First-principles data

We ran PET-OMat-S+D3(BJ) (machine-learned potential) on trigonal MgB₂Br₈ (#164) (P = 8 GPa) and found that its atomic volume is 21.0 Å³/atom.
We ran GGA-PBEsol on rhombohedral TiIrO₃ (#161) (P = 5 GPa) and found that its atomic volume is 10.3 Å³/atom.
We ran GFN1-xTB (tight binding) on rhombohedral ZrSi₃CGe₃ (#160) (remark: doubtful: it relaxed to a cell whose proportions differ from the given one's by over 8%) and found that its atomic volume is 20.1 Å³/atom.
When tetragonal Ti₂Ta₂NbCo₅ (#123) ((110) in-plane biaxial strain of -1.5%) is calculated with GGA-PBE, the atomic volume is 13.6 Å³/atom.
When trigonal ordered Hg₀.₅Zn₀.₅S (#156) ((101̄0) in-plane biaxial strain of +1%) is calculated with PET-OMAD-S+D3(BJ) (machine-learned potential), the atomic volume is 21.6 Å³/atom.
When Ta2CoNiSi2 (R3m) is calculated with PET-OMat-S (machine-learned potential), the atomic volume is 15.0 Å³/atom.
We ran PET-OMAD-S (machine-learned potential) on half-Heusler NbCoSb ((001) in-plane biaxial strain of +0.8%) and found that its atomic volume is 17.3 Å³/atom.
We ran LDA on cubic niobium nitride (#225) and found that its atomic volume is 10.3 Å³/atom. As measured, it has a volume of 10.57 Å³/atom (diffraction).